First-principles data

With MACE-MPA-0 (machine-learned potential), we obtain for Ge2C (P3m1) an average volume per atom of 15 Å³ per atom. Calculations on rock salt KCl (under an applied pressure of 4 GPa) with r2SCAN+rVV10 yield an average volume per atom of 26 Å³ per atom. Experiment gives KCl (Fm-3m) at ambient pressure a volume of 31.08 Å³/atom (298 K, diffraction). With AM05, we obtain for 2H delafossite CuAlO2 an average volume per atom of 10 Å³ per atom. In experiments on CuAlO2 (P63/mmc), the volume is 9.99 Å³/atom (diffraction). Calculations on PdNiGe2 (Pmn21) with GGA-PBE yield an average volume per atom of 15 Å³ per atom. Calculations on SnWO5 (Pm) ([001] axis strained uniaxially by -3.6%) with SevenNet-l3i5 (machine-learned potential) yield an average volume per atom of 14 Å³ per atom. With GGA-PBEsol, we obtain for MnFeNi6 (P4/mmm) an average volume per atom of 11 Å³ per atom. Calculations on Ga2Al2SnO8 (C2/m) with r2SCAN+D3(BJ) yield an average volume per atom of 11 Å³ per atom. With GGA-PBEsol, we obtain for AgMnSi (F-43m) an average volume per atom of 17 Å³ per atom. Calculations on InGa2BN4 (Cm) (at 20 GPa) with GGA-PBEsol yield an average volume per atom of 10 Å³ per atom. With LAK, we obtain for CaPbTi2O6 (P4/mmm) an average volume per atom of 12 Å³ per atom. Calculations on B3 ZrC with GGA-PBE yield an average volume per atom of 17 Å³ per atom. Experiment gives ZrC (Fm-3m) a volume of 12.98 Å³/atom (298 K, diffraction). Calculations on Ge11C (P3m1) with GGA-PBEsol yield an average volume per atom of 21 Å³ per atom.